DFT results

Crystal, Space group, Functional, a [Å], c lattice constant [Å], measured
DyFe3B4O12, "R32, rhombohedral", PBE+U, 9.623, 7.655, "a = 9.543, c = 7.559 Å (293 K, diffraction structure refinement in R32)"
SrDyMn2O5, "P4/nmm, tetragonal", PBE+U, 5.556, 7.684, -